DFT results

Ag$_{8}$O$_{3}$S (space group P$\bar{4}$2m, no. 111) | PBEsol (remark: doubtful) | cell length c 10.19 Å
1T-PtSe$_{2}$ (space group P$\bar{3}$m1, no. 164) | PBE+D3(BJ) | elastic tensor component C$_{33}$ 61.69 GPa | elastic tensor component C$_{44}$ 45.08 GPa; vs observed: PtSe2 (layered, P-3m1): C33 31.8 GPa (film, low-frequency Raman and coherent phonon spectroscopy)
NaAgSe (space group P4/nmm, no. 129) | HSE06 | theoretical electronic band gap 1.01 eV
HfSSe (space group C2/m, no. 12), at 1.5 GPa | r2SCAN+rVV10 | theoretical minimum direct energy gap 0.747 eV